Simulation summary

According to r²SCAN, Al2 Co1 Ir2 Ni1 V2 (P-4m2, #115) has a V 3d PDOS per atom integrated over occupied states of 3.9, a vanadium 3d band centre (filled states only, Fermi level at zero) of -2.64 eV, a Co 3d PDOS per atom integrated over occupied states of 7.8, a cobalt 3d band centre (filled states only, Fermi level at zero) of -2.56 eV, a Ni 3d PDOS per atom integrated over occupied states of 8.8 and a nickel 3d band centre (filled states only, Fermi level at zero) of -2.64 eV.

At the r²SCAN+rVV10 level, K2HAt (Pnma) shows a hull distance of 19 meV per atom, a density of 3.71 g cm⁻³ and a formation energy with SOC of -0.823 eV per atom.

At the r²SCAN level, Sc2CoGe2 (C2/m) shows a maximum local spin magnetic moment μ$_{spin}$ within a sphere of 0.98 Bohr magnetons.

At the r²SCAN level, Cd1 Li1 Np2 O8 (C2/m, #12) shows a Np atomic magnetic moment μ(Np) of 0.46 Bohr magnetons.

At the r²SCAN level, NbO(PO4) (P4/n) shows an energy spacing of the two uppermost valence bands of 0.00 eV.

At the r²SCAN level, C1 Ga2 O1 Sc6 (Fm-3m, #225) shows a mean Bader basin volume V$_{Bader}$ of Sc of 12.0 Å3, a mean Bader basin volume V$_{Bader}$ of Ga of 34.9 Å3, a mean Bader basin volume V$_{Bader}$ of C of 16.5 Å3 and a mean Bader basin volume V$_{Bader}$ of O of 12.2 Å3.

At the r²SCAN level, Al6 Au1 Ge4 La2 (R-3m, #166) (remark: metallic, and in good metals electrons carry most of the heat) shows a Pugh's ratio B/G of 1.74, a P-wave velocity V$_{P}$ of 5.15 km s⁻¹, a shear sound velocity of 2.94 km s⁻¹, an average elastic wave velocity v$_{m}$ of 3.26 km s⁻¹, a Debye temperature (Θ$_{D}$) of 350 K and a glass limit of κ$_{lat}$ of 0.79 W/mK.

According to r²SCAN+U+rVV10, CsTl2MoBr8 (P2/m) has an average volume per atom of 33 A^3/atom.

According to r²SCAN, Hf4 In3 (P6/mmm, #191) has a small-sphere absorption in water over the 400–700 nm range of 15 μm²/μm³ and a small-sphere absorption in water over the 700–1350 nm range of 4.9 μm²/μm³.

At the r²SCAN+rVV10 level, C$_{28}$H$_{34}$N$_{8}$O$_{8}$S$_{2}$ (P-1, #2) shows a C 2p PDOS per atom integrated over occupied states of 2.7, a centroid of the occupied C 2p PDOS (E$_{VBM}$ = 0) of -4.92 eV, a H 1s PDOS per atom integrated over occupied states of 0.6, a centroid of the occupied H 1s PDOS (E$_{VBM}$ = 0) of -6.44 eV, an O 2p PDOS per atom integrated over occupied states of 4.7 and a centroid of the occupied O 2p PDOS (E$_{VBM}$ = 0) of -3.76 eV.

According to r²SCAN+rVV10, Br8 Hg1 Tl2 (C2/m, #12) has a m$_{h}$* along b of 0.75 m_e, a hole effective mass at 24° from [10−1] of 4.2 m_e and a hole effective mass at 16° from [101] of 21 m_e.

At the r²SCAN+U level, PdF2-type NiF$_{2}$ (Pa-3, #205) shows a Pugh's ratio B/G of 2.25, a P-wave velocity V$_{P}$ of 6.49 km s⁻¹, a shear sound velocity of 3.43 km s⁻¹, an average elastic wave velocity v$_{m}$ of 3.83 km s⁻¹, a Debye temperature (Θ$_{D}$) of 527 K and a glass limit of κ$_{lat}$ of 1.6 W/mK. Experimentally, NiF2 (P42/mnm) has a Debye temperature of 459 K (single crystal, from elastic constants). Experimentally, NiF2 (rutile, P42/mnm) has a longitudinal speed of sound of 6.147 km/s (300 K, isotropic Hill average from single-crystal elastic constants, ultrasonic pulse) and a transverse speed of sound of 3.088 km/s (300 K, isotropic Hill average from single-crystal elastic constants, ultrasonic pulse).

At the r²SCAN level, In3 Ir1 Y4 (P4/mmm, #123) shows an In 5p PDOS per atom integrated over occupied states of 2.3 and an indium 5p band centre (filled states only, Fermi level at zero) of -2.21 eV.

At the r²SCAN level, Cs1 K1 O3 Pb1 (Cmcm, #63) shows an electron m* (∥ c) of 0.39 m_e, a m$_{e}$*[010] of 0.62 m_e and an electron effective mass along the a axis of 0.64 m_e.

According to r²SCAN, Au1 F5 Zn1 (P-1, #2) has a band gap pressure coefficient of -6.0 meV/GPa, a calculated bandgap volume deformation potential α$_{V}$ of 0.19 eV, a calculated logarithmic volume derivative of the minimum direct bandgap of 1.64 eV and a bulk modulus (K) of 31.9 GPa.

At the r²SCAN level, BaIrCuAl5 (Imm2) (remark: metallic, and in good metals electrons carry most of the heat) shows a κ$_{e}$ (Wiedemann–Franz, 300 K) of 39 W/mK, a Pugh's ratio B/G of 1.31, a P-wave velocity V$_{P}$ of 5.10 km s⁻¹, a shear sound velocity of 3.13 km s⁻¹, an average elastic wave velocity v$_{m}$ of 3.46 km s⁻¹, a Debye temperature (Θ$_{D}$) of 384 K and a glass limit of κ$_{lat}$ of 0.88 W/mK.